Benchmark for Y3CoGaS7 (P63)

Lattice constant a. Calculations give 9.38 Å with GGA-PBEsol. Measurements give 9.547 Å (powder XRD).

Lattice constant c. Calculations give 6.066 Å with GGA-PBEsol. Measurements give 6.083 Å (powder XRD).